DFT results

Within PBEsol+DMFT, C4Nb2TaTi [P2/m] is found to have a calculated E_gap of 0.00 eV.

O4Sn2Ti [P42/mbc] (uniaxially strained by -1.5% along [110]) was studied in HSE06 hybrid DFT, where its calculated E_gap equals 1.94 eV. Measurements on O4Sn2Ti (P42/mbc) find an optical gap of 1.5 eV (roughly, the onset of the photovoltage, at an unstated temperature, by surface photovoltage spectroscopy, on a powder).

Nb2AlN [P63/mmc] was studied in r2SCAN+rVV10, where its calculated E_gap equals 0.00 eV.

F2OSb2Sr2Ti2 [I4/mmm] (+1% equibiaxial strain in (001)) was studied in DFT (PBEsol), where its calculated E_gap equals 0.00 eV.

Within HSE06 hybrid DFT, F2I4PbTl2 [I4/mmm] (remark: doubtful: two programs disagree under PBEsol) is found to have a calculated E_gap of 1.19 eV.

Within HSE12s, IrNi2Ta [P4/mmm] (with the lattice vectors of TaCoNi2) is found to have a calculated E_gap of 0.00 eV.

Within DFT (PBEsol), VCrP [P-31m] is found to have a calculated E_gap of 0.00 eV.

Ru4Cu3Ag2 [Imm2] was studied in TASK, where its calculated E_gap equals 0.00 eV.

Within WC, AuNi4Ti [F-43m] (at 2.5 GPa) is found to have a calculated E_gap of 0.00 eV.

Sc2Al3BN6 [R3] was studied in r2SCAN meta-GGA, where its calculated E_gap equals 3.58 eV.

InSrZn [C2/m] was studied in DFT (PBEsol), where its calculated E_gap equals 0.00 eV.

NbO16Ta3Y4 [C2] (with the lattice vectors of Sc4Ta3NbO16) was studied in DFT (PBEsol), where its calculated E_gap equals 3.27 eV.